Calculated properties

At the r²SCAN level, TiNbCo5Pt in Pmm2 shows a volume of 12.1 Å³ per atom.
According to BEEF-vdW, Ti2SnS3Se3 in P3m1 (ε_[1-100] = -1.5%, uniaxial) has a volume of 24.0 Å³ per atom.
At the optB88-vdW level, antifluorite Li2Te in Fm-3m shows a volume of 23.0 Å³ per atom. Experimentally, Li2Te (Fm-3m) has a volume of 22.93 Å³/atom (diffraction).
At the PET-OMat-S (machine-learned potential) level, MgAu2SiSe4 in I-42m shows a volume of 25.5 Å³ per atom.
According to PET-OMat-S (machine-learned potential), UNiSn5 in P4/mmm has a volume of 23.5 Å³ per atom.
At the PBEsol level, HfNb2Si2C5 in R3m shows a volume of 12.8 Å³ per atom.
At the r²SCAN level, Ti4Mo3 in C2/m (+3% (100) biaxial strain) shows a volume of 16.5 Å³ per atom.
According to PBEsol, Cu2HgSiSeTe3 in Cm (+1% (100) biaxial strain) has a volume of 26.3 Å³ per atom.
At the SevenNet-0+D3(BJ) (machine-learned potential) level, HfGeN2O in I4mm shows a volume of 15.3 Å³ per atom.
At the HSE06 level, monoclinic AlNbO4 shows a volume of 11.7 Å³ per atom.
According to rigid-ion Morse (force field), ScFeO3 in R-3c has a volume of 10.8 Å³ per atom.
At the PET-MAD-S 1.6 (machine-learned potential) level, Pd2Se in P6_3/mmc shows a volume of 17.4 Å³ per atom.
At the PET-OMat-S (machine-learned potential) level, MnNi6Ga in P-6m2 shows a volume of 11.3 Å³ per atom.
According to vdW-DF2, BaSr3Au4Sn4 in C2/m has a volume of 32.2 Å³ per atom.
At the PBEsol level, BaSrYNbO6 in I-4 shows a volume of 14.3 Å³ per atom.
According to PBEsol, InZrN2 in P4/mmm has a volume of 12.5 Å³ per atom.